SevenNet-0 (machine-learned potential) gives InAlO3 (R32) a formation energy of -2.23 eV atom⁻¹.
optB86b-vdW gives ordered Ta0.5Nb0.5As (Imm2) (remark: doubtful: it includes the strain energy of another functional's geometry) a formation energy of -0.62 eV atom⁻¹.
DFT (LDA) predicts that Al6AsPN4 (Cm) (remark: doubtful: it includes the strain energy of another functional's geometry) has a formation energy of -1.29 eV atom⁻¹.
DFT-r2SCAN gives hexagonal CsMgCl3 (P63/mmc) (remark: doubtful: it includes the strain energy of another functional's geometry) a formation energy of -2.28 eV atom⁻¹.
DFT-PBE predicts that defect chalcopyrite CdAl2Te4 (I-4) has a formation energy of -0.47 eV atom⁻¹.
In the lab, CaI2 (P-3m1) shows a formation enthalpy of -533.5 kJ/mol (single crystal, 298 K). PET-MAD-S 1.6 (machine-learned potential) predicts that CaI2 (Pnnm) has a formation energy of -1.99 eV atom⁻¹.
PET-MAD-S 1.6 (machine-learned potential) gives ordered Hf0.75Zr0.25N (R-3m) a formation energy of -1.93 eV atom⁻¹.
When InTe (I4/mcm) is measured, the formation enthalpy is -17.2 kcal/mol, or -0.373 eV/atom (298 K). r²SCAN+SOC gives rock-salt InTe a formation energy of -0.39 eV atom⁻¹.
MACE-MPA-0 (machine-learned potential) gives CsRbSnCl6 (F-43m) a formation energy of -1.64 eV atom⁻¹.
PET-MAD-S 1.6+D3(BJ) (machine-learned potential) predicts that W2MoSi4Ge2 (C2) has a formation energy of -0.20 eV atom⁻¹.
PBE+D3 gives Cd2SiO4 (Pbam) a formation energy of -1.87 eV atom⁻¹.
MACE-MPA-0 (machine-learned potential) predicts that ordered Ta0.5Nb0.5MoAl6 (Pmmm) has a formation energy of -0.36 eV atom⁻¹.
DFT (LDA) predicts that ordered Sn0.25Ge0.5625Si0.1875 (P3m1) has a formation energy of 0.09 eV atom⁻¹.
DFT-PBE gives In5GaP6 (P31m) a formation energy of -0.25 eV atom⁻¹.
DFT-PBEsol gives CoZnTe2 (P-3m1) a formation energy of -0.08 eV atom⁻¹.
PET-OMat-S (machine-learned potential) gives SnGe2 (Imm2) a formation energy of 0.03 eV atom⁻¹.
Experiment gives Cu3Se2 (P-421m) a formation enthalpy of -94.6 kJ/mol (powder, 298.15 K, EMF). MACE-MPA-0 (machine-learned potential) gives Cu3Se2 (P-421m) a formation energy of -0.14 eV atom⁻¹.
DFT-PBEsol gives NbWGe2Si2 (C2/m) a formation energy of -0.36 eV atom⁻¹.
DFT-PBE gives o-ZrRuP (remark: doubtful: it includes the strain energy of another functional's geometry) a formation energy of -1.13 eV atom⁻¹.
DFT-r2SCAN predicts that ZrHfTiGeO8 (Pm) has a formation energy of -3.06 eV atom⁻¹.
DFT-r2SCAN predicts that ordered Sc0.8Al0.2N (Immm) has a formation energy of -1.99 eV atom⁻¹.
DFT-PBEsol predicts that La4MnFeCo2Si4 (I-42m) has a formation energy of -0.67 eV atom⁻¹.
Measurements on ZnTe (F-43m) find a formation enthalpy of -117.57 kJ/mol. PET-OMat-S+D3(BJ) (machine-learned potential) predicts that hexagonal ZnTe (P6_3mc) has a formation energy of -0.39 eV atom⁻¹.
MACE-MPA-0 (machine-learned potential) predicts that V2CoNi3Sn2 (Pn-3m) has a formation energy of -0.09 eV atom⁻¹.
DFT (LDA) predicts that TiIrSi2 (P2_1/m) (remark: doubtful: it includes the strain energy of another functional's geometry) has a formation energy of -0.69 eV atom⁻¹.
Measurements on ZrTiO4 (Pbcn) find a formation enthalpy of -2024.1 kJ/mol (298 K). TPSS predicts that ZrTiO4 (Pmma) (remark: doubtful: it includes the strain energy of another functional's geometry) has a formation energy of -3.24 eV atom⁻¹.
PET-OMat-S (machine-learned potential) predicts that Y3ThP8 (Pm) has a formation energy of -0.97 eV atom⁻¹.
WC gives Co2ZrSi2 (I4/mmm) (remark: doubtful: it includes the strain energy of another functional's geometry) a formation energy of -0.86 eV atom⁻¹.
MACE-MPA-0 (machine-learned potential) gives ordered Al2Hf0.5Zr0.5O5 (Amm2) a formation energy of -3.28 eV atom⁻¹.
vdW-DF-C09 gives MgPbCSe (R3m) (remark: doubtful: it includes the strain energy of another functional's geometry) a formation energy of 0.58 eV atom⁻¹.
SCAN predicts that CoNi4AlSi4 (Cmmm) (remark: doubtful: it includes the strain energy of another functional's geometry) has a formation energy of -0.44 eV atom⁻¹.
PBE+D3(BJ) gives ordered Cs0.75Rb0.25AsO2 (Pm) a formation energy of -1.53 eV atom⁻¹.